Computed values

With r2SCAN, we obtain for KAs [P2$_1$2$_1$2$_1$] a volume per atom of 31 A^3/atom. In the lab, it shows a volume of 34.11 Å³/atom (diffraction).
Calculations on Ba2CaBi2 [Pnma] with r2SCAN yield a volume per atom of 43 A^3/atom.